formula	space group	system	theory	remark	result	lab value
MoSeTe	P-6m2, No. 187	(0001) plane strained biaxially by -2%	GW (G0W0 from PBE)	doubtful	calculated min. direct gap 1.059 eV	-
ZrTaVSi6	P2, No. 3	-	PET-OMAD-S (machine-learned potential)	-	formation enthalpy -0.56 eV per atom	-
RuNiCu2	P4/mmm, No. 123	-	PBEsol	without LO-TO splitting	maximum zone-center phonon frequency (no LO-TO splitting) 265 1/cm	-
Fe5O2F8	P2_1, No. 4	-	PBE+U	-	maximum site-projected spin moment 4.320 Bohr magnetons	-
Pd3CoSe2Te2	P3m1, No. 156	-	PBE	-	average volume per atom 19.4 Å³/atom	-
ordered Mg0.25Cd0.25Zn0.5Se	Cm, No. 8	-	PBEsol	-	CBM effective mass 0.11 m_0	-
L21 CrCo2Si	-	-	PBEsol	-	net magnetic moment μ 1.00 μB/atom	-
CrB-type calcium monosilicide	-	-	PBE	-	average volume per atom 23.8 Å³/atom	volume = 24.22 Å³/atom (diffraction)
BaIn2SnO6	P4/mmm, No. 123	-	PBE	doubtful: it includes the strain energy of another functional's geometry	formation enthalpy -1.20 eV per atom	-
alpha-cesium tin bromide	-	-	PET-OMat-S (machine-learned potential)	-	isotropic aggregate VP 2.766 km/s; transverse sound velocity vt of the polycrystalline aggregate 1.454 km/s; elastic-constant Debye temperature TD 140.2 K	-
Zn2Cd2O3S	P4/mmm, No. 123	-	PBE+D3	doubtful	density of states N(E) averaged over approximately EF ± 0.2 eV 0.106 states/eV per atom	-
ordered SnSe1.25Te0.75	P3m1, No. 156	-	PBE+D3(BJ)	-	density of states N(E) averaged over approximately EF ± 0.4 eV 0.508 states/eV per atom	-